| crystal | space group | system | measured | theory | volume per atom [Å³ per atom] |
|---|---|---|---|---|---|
| rhombohedral sodium yttrium sulfide | R-3m | - | volume 22.49 Å³/atom (302 K, diffraction) | LDA | 21 |
| wurtzite MgSe | P63mc | -2% biaxial strain in the (0001) plane | - | PBE | 27 |
| tetragonal GaAl2N3 | I4/mmm | - | - | PET-OMat-S (machine-learned potential) | 9 |
| trigonal In2GaN3 | P-3m1 | - | - | LDA | 11 |
| Li4BrCl3 | Pm-3m | - | - | LDA | 16 |
| TiGe3 | I4/mmm | - | - | PBEsol | 17 |
| vacancy-ordered double perovskite rubidium hexachlorostannate(IV) | - | at p = 0.5 GPa | Rb2SnCl6 (Fm-3m) at ambient pressure: volume 28.94 Å³/atom (diffraction) | PBEsol | 27 |
| rock salt sodium bromide | - | - | volume 26.64 Å³/atom (diffraction) | PBEsol+D3(BJ) | 24 |